tetragonal Mo2HfCN2 [I4/mmm, no. 139] | SevenNet-l3i5 (machine-learned potential) (remark: without LO-TO splitting) | highest optical phonon frequency at Γ: 862 cm-1
cubic TiC, at 5 GPa | GGA-PBEsol | lattice parameter a: 4.267 Å | ρ: 5.120 g/cm3 | mean nearest-neighbour distance: 2.133 Å | shortest C–neighbor distance in the first coordination shell: 2.133 Å | maximum first-shell bond length around carbon: 2.133 Å | volume strain εV: -1.787 % [experiment: TiC (Fm-3m) at ambient pressure: a = 4.326 Å (polycrystal, neutron irradiated, 10^20 n/cm2, X-ray diffraction); TiC (cubic, Fm-3m) at ambient pressure: density = 4.93 g/cm³ (293 K)]
wurtzite MgO [P63mc, no. 186], +0.75% biaxial strain in the (0001) plane | GGA-PBE (remark: without LO-TO splitting) | highest optical phonon frequency at Γ: 517 cm-1 [experiment: unstrained MgO (rocksalt, Fm-3m): highest zone-centre phonon = 396 cm⁻¹ (single crystal, 300 K, infrared spectroscopic ellipsometry)]
rhombohedral BiSbSTe2 [R3m, no. 160] | r²SCAN+rVV10 (remark: without LO-TO splitting) | highest optical phonon frequency at Γ: 205 cm-1